crystal, symmetry, theory, volume per atom [Å^3/atom], experiment
Fe2TiO4, Imma, PBE0, 11, Fe2TiO4 (Fd-3m): volume = 11.14 Å³/atom (diffraction)